Simulation summary

formula, symmetry, case, method, result, measured
bridgmanite (MgSiO3), Pnma, "Pb(Si), doped with 12.5% lead", hybrid DFT (HSE06), unit-cell parameter a 5.025 Å; lattice parameter b 7.056 Å; cell length c 4.840 Å; average distance from the impurity site to the 6 nearest atoms 2.063 Å; volumetric strain based on volume per atom 6.130 %, -
tetragonal Mo5Si3, I4/mcm, -, DFT (r2SCAN), unit-cell parameter a 9.642 Å; cell length c 4.893 Å, "a = 9.642, c = 4.909 Å"
chalcopyrite ZnGeAs2, -, "Si(Ge), 1 of 10 replaced", DFT (r2SCAN), unit-cell parameter a 5.665 Å; cell length c 11.17 Å; average distance from the impurity site to the 4 nearest atoms 2.373 Å; volumetric strain based on volume per atom -0.484 %, -
6H-SiC, P63mc, "Ni(Si) (site 3 of 3), 1 of 24 replaced", DFT (r2SCAN), unit-cell parameter a 3.078 Å; cell length c 15.16 Å; average distance from the impurity site to the 4 nearest atoms 1.957 Å; volumetric strain based on volume per atom 0.344 %, -
SnInO4, I-4m2, "Ga substituting for Sn, 1 in 5", DFT (r2SCAN), unit-cell parameter a 4.043 Å; cell length c 10.39 Å; average distance from the impurity site to the 6 nearest atoms 1.976 Å; volumetric strain based on volume per atom -1.647 %, -
cubic TiAl3, -, "Ir(Ti), doped with 11.1% iridium", DFT (r2SCAN), unit-cell parameter a 3.949 Å; average distance from the impurity site to the 12 nearest atoms 2.735 Å; volumetric strain based on volume per atom -0.506 %, -
trigonal Y3NiSn5, P31m, -, DFT (r2SCAN), unit-cell parameter a 7.756 Å; cell length c 4.220 Å, -
rhombohedral Sc2Ge3S3Te3, R3m, "Pb(Sc) (3-fold site), 1 of 6 replaced", rVV10, unit-cell parameter a 4.004 Å; cell length c 62.77 Å; average distance from the impurity site to the 3 nearest atoms 2.847 Å; volumetric strain based on volume per atom 1.708 %, -
orthorhombic Sc2Ag3Ga2, Cmmm, -, DFT (r2SCAN), unit-cell parameter a 4.108 Å; lattice parameter b 18.98 Å; cell length c 3.263 Å; D_calc 7.219 g/cm³; mean nearest-neighbour (NN) spacing 2.704 Å; shortest interatomic distance 2.500 Å, -
rhombohedral Ca4IrO6, R-3c, "Sb(Ir), 1 of 4 replaced", DFT (r2SCAN), unit-cell parameter a 9.352 Å; cell length c 11.20 Å; average distance from the impurity site to the 6 nearest atoms 1.991 Å; volumetric strain based on volume per atom 1.200 %, -
tetragonal ScHfPd6, P4/mmm, -, DFT (r2SCAN), unit-cell parameter a 3.978 Å; cell length c 7.962 Å; D_calc 11.36 g/cm³; mean nearest-neighbour (NN) spacing 2.801 Å; Pd–neighbour distance averaged over the 12 closest atoms 2.813 Å, -
monoclinic TiTaC2, P2/m, "W(Ti) (site 2 of 2), 1 of 6 replaced", DFT (r2SCAN), unit-cell parameter a 5.390 Å; lattice parameter b 3.118 Å; cell length c 7.631 Å; average distance from the impurity site to the 6 nearest atoms 2.190 Å; volumetric strain based on volume per atom -0.015 %, -